Simulation summary

Within SevenNet-l3i5 (machine-learned potential), In$_3$PAs$_2$ (space group Imm2) is found to have a cell volume per atom of 28.6 Å³ per atom.
Within revTPSS, CrPt6Pb (space group P4/mmm) is found to have a cell volume per atom of 15.6 Å³ per atom.
Nb$_2$Co$_4$AlGa (space group P4/mmm) (P4/mmm ordering, 33% unlike pairs) was studied in DFT-r2SCAN, where its cell volume per atom equals 12.6 Å³ per atom.
Within DFT-HSE06, Y$_2$C$_3$N$_6$ (space group C2/m) (uniaxial strain ε = +1% along [010]) is found to have a cell volume per atom of 12.8 Å³ per atom.
Within DFT-r2SCAN, Lu$_6$WO$_{12}$ (space group R$\bar{3}$) is found to have a cell volume per atom of 12.9 Å³ per atom.
Ta$_7$VAu$_4$ (space group I4mm) was studied in DFT-HSE06, where its cell volume per atom equals 17.3 Å³ per atom.
Within DFT-PBEsol, Ba$_7$GaBi$_2$O$_2$ (space group I4/mmm) is found to have a cell volume per atom of 33.6 Å³ per atom.
Within DFT-r2SCAN, Hf2CoIn (space group P4/mmm) is found to have a cell volume per atom of 18.7 Å³ per atom.
TiRhCu$_2$ (space group I4/mmm) (uniaxial strain ε = +3% along [100]) was studied in DFT-r2SCAN, where its cell volume per atom equals 13.1 Å³ per atom.
ordered Cs1.5Rb0.5KAs (space group P3m1, No. 156) was studied in DFT-PBEsol, where its cell volume per atom equals 41.9 Å³ per atom.
Within revPBE0, LaVS4 (space group I41/a) is found to have a cell volume per atom of 24.0 Å³ per atom.
MgSnP$_2$O$_8$ (space group C2/m) was studied in MACE-MPA-0+D3(BJ) (machine-learned potential), where its cell volume per atom equals 11.5 Å³ per atom.
Within rev-vdW-DF2, As$_2$SSe$_2$ (space group C2/m) (under 2 GPa) is found to have a cell volume per atom of 21.7 Å³ per atom.
Within BEEF-vdW, Ti$_2$Cu$_3$Al (space group Cmmm) is found to have a cell volume per atom of 14.3 Å³ per atom.
NiH$_3$ (space group Pm$\bar{3}$m) was studied in rSCAN, where its cell volume per atom equals 4.6 Å³ per atom.
MgCu$_4$P$_2$ (space group R$\bar{3}$m) was studied in DFT-PBEsol, where its cell volume per atom equals 13.4 Å³ per atom.
Cs$_2$PoI$_6$ (space group Fm$\bar{3}$m) (under biaxial strain of +4.5% in the (110) plane) was studied in DFT-PBEsol, where its cell volume per atom equals 47.8 Å³ per atom. In the lab, unstrained Cs2PoI6 (Fm-3m) shows a volume of 45.52 Å³/atom (diffraction).
BaCo$_3$Cu$_2$ (space group P6/mmm) was studied in DFT (LDA), where its cell volume per atom equals 14.4 Å³ per atom.
AgPtCu$_2$ (space group P2/c) (under biaxial strain of +1% in the (001) plane) was studied in PET-MAD-S 1.6 (machine-learned potential), where its cell volume per atom equals 14.3 Å³ per atom.
Within DFT-HSE06, ordered Ga$_{0.4}$Al$_{0.6}$N (space group I4/mmm) is found to have a cell volume per atom of 8.7 Å³ per atom.
Within DFT-PBEsol, Y$_2$ScInN$_4$ (space group C2/m) is found to have a cell volume per atom of 13.1 Å³ per atom.
Within rev-vdW-DF2, ordered MoS$_{0.5}$Se$_{1.5}$ (space group P3m1) (under biaxial strain of -1.5% in the (0001) plane) is found to have a cell volume per atom of 19.3 Å³ per atom.
TlSbF6 (space group R-3m) (started as R-3m) was studied in DFT-HSE06, where its cell volume per atom equals 18.1 Å³ per atom.
InSbF$_6$ (space group R$\bar{3}$) was studied in DFT-PBEsol, where its cell volume per atom equals 16.0 Å³ per atom.